Simulation summary

DFT (PBEsol) run on tetragonal Al3Ir2Pt [P4/mmm, #123] finished: density of states within about 0.2 eV of the Fermi level = 0.205 states/eV per atom, shear modulus (Hill average) = 96.22 GPa, Young's modulus (Hill average) = 253.0 GPa, elastic constant C11 = 403.2 GPa, elastic constant C12 = 114.8 GPa, elastic constant C13 = 189.2 GPa
PET-OMat-S+D3(BJ) (machine-learned potential) run on rhombohedral HfPtSe6Sn [R3, #146], at 3 GPa finished: volume = 22.1 Å³/atom
DFT (PBEsol) run on clinopyroxene GeMnO3, NSP calculation finished: volume = 11.2 Å³/atom; vs observed: GeMnO3 (Pbca): volume 12.07 Å³/atom (diffraction)
DFT (PBEsol) run on orthorhombic Mn3P [Cmcm, #63] (remark: not the ground state) finished: density of states within about 0.2 eV of the Fermi level = 0.891 states/eV per atom, spin polarisation near the Fermi level = -19.32 %, largest spin moment on one atom = 1.834 μB